When Ca2SnS3 [P-3m1] is calculated with the Wannier-Mott model (on r2SCAN's masses and permittivity), the Wannier exciton Bohr radius aX is 16.8 Å and the Wannier-Mott exciton binding energy is 0.066 eV.

We ran vdW-DF3-opt2 on K₂CdI₂F₂ [I4/mmm, no. 139] and found that its mean atomic volume is 26.3 Å3/atom.

Experiment gives PbTeO3 (plumbotellurite, α, orthorhombic) a refractive index of 2.23 (at 589 nm). When PbTeO3 [P21/c] is calculated with r2SCAN, of the electrons alone, at long wavelengths, the Δn is 0.161 and the n is 2.213.

Experimentally, CsBrO3 (R3m) has a refractive index of 1.684 (powder, at 589 nm, in the basal plane, grain immersion in white light). We ran HSE06, of the electrons alone, at long wavelengths on CsBrO3 [R3m] and found that its Δn is 0.112 and its n is 1.581.

Experiment gives Si0.5Ge0.5 (alloy, amorphous) an optical gap of 1.43 eV (film, hydrogenated a-Si,Ge:H, about 50 at.% Ge, magnetron sputtered, Tauc plot). When zinc-blende GeSi [F-43m, no. 216] is calculated with HSE06, the calculated bandgap energy is 1.08 eV.

We ran r²SCAN on Sr3W2O9 [C2/c] (remark: without LO-TO splitting) and found that its maximum zone-center phonon frequency (no LO-TO splitting) is 895 cm^-1.

We ran HSE06 on K₂PbF₆ [P-3m1, no. 164] and found that its calculated Eg^dir is 5.54 eV.

When LaB₂C₂ [P4/mbm, no. 127] is calculated with r²SCAN, the mass density is 5.28 g/cm^3, the decomposition energy ΔEd (compound minus competing phases) is -88 meV/atom, the energy of cohesion is 6.82 eV atom⁻¹ and the DOS(EF) is 0.17 per eV per atom.